crystal  symmetry  method  in-plane electron mass [m_e]  electron DOS mass m_de [m_e]  300 K effective density of conduction-band states N_C [cm⁻³]  energy distance from the lowest conduction band to the next [eV]  hole effective mass m_p* [m_e]  effective mass of holes within the layers [m_e]  measured
LaPSe4  P21/m  r2SCAN+rVV10  0.63  2.0  7e+19  0.27  1.7  1.5  -
TiS3  P2_1/m  r2SCAN+rVV10  0.66  1.2  3.4e+19  0.31  0.77  0.52  hole mass 0.95 m_e (along b, nano-ARPES)
LiAlP2S6  C2/c  r2SCAN+rVV10  0.71  3.0  1.3e+20  0.00  2.3  2.2  -
Au4Br3Cl  Cmm2  r2SCAN+rVV10  0.74  0.81  1.8e+19  0.76  0.77  0.52  -